According to PET-OMAD-S (machine-learned potential), La4 N1 P3 in Pm3̄m has an enthalpy of formation of -1.2 eV per atom.
According to PBE+D3(BJ), Ge1 O1 S3 Si1 in P1 (remark: doubtful: it includes the strain energy of another functional's geometry) has an enthalpy of formation of -0.9 eV per atom.
At the r2SCAN level, hexagonal La₂O₂S shows an enthalpy of formation of -3.5 eV per atom. As measured, it has a formation enthalpy of -1724 kJ/mol (powder, average of compiled experimental values).
According to LDA, MnP-type NiSi has an enthalpy of formation of -0.6 eV per atom. In the lab, it shows a formation enthalpy of -89.6 kJ/mol (298 K).
According to rev-vdW-DF2, ordered In₀.₅Ga₀.₅Se in P3̄m1 has an enthalpy of formation of -0.5 eV per atom.
At the vdW-DF level, thortveitite-type Cd₂V₂O₇ (remark: doubtful: it includes the strain energy of another functional's geometry) shows an enthalpy of formation of -2.2 eV per atom.
According to PW91, Fe6 Ge1 Li1 Si3 in R3m (remark: doubtful: it includes the strain energy of another functional's geometry) has an enthalpy of formation of -0.3 eV per atom.
According to SCAN, 4H-SnS₂ (remark: doubtful: it includes the strain energy of another functional's geometry) has an enthalpy of formation of -0.5 eV per atom. As measured, SnS2 (P-3m1) has a formation enthalpy of -167.4 kJ/mol (298 K).
According to r2SCAN, Ni1 Si2 in Fm3̄m (remark: doubtful: it includes the strain energy of another functional's geometry) has an enthalpy of formation of -0.3 eV per atom. When it is measured, the formation enthalpy is -20.7 kcal/mol (CaF2 type).
According to PET-OMat-S (machine-learned potential), Si2 Ta1 Ti1 in R3̄m has an enthalpy of formation of -0.3 eV per atom.
According to PBEsol, Pd2GeSi in Pmn21 has an enthalpy of formation of -0.6 eV per atom.
At the PBE level, In2AlGaS6 in R3 shows an enthalpy of formation of -0.6 eV per atom.
According to PET-OMAD-S (machine-learned potential), In5 Sb3 in I4/mmm has an enthalpy of formation of 0.0 eV per atom.
According to PBE, Al3 As1 In2 Sb4 in R3m has an enthalpy of formation of -0.1 eV per atom.
At the r2SCAN level, Pb4Te3S in Pm-3m shows an enthalpy of formation of -0.5 eV per atom.
At the PET-MAD-S 1.6+D3(BJ) (machine-learned potential) level, Br5 Cl1 Cs2 Pb2 in I4/mmm shows an enthalpy of formation of -1.7 eV per atom.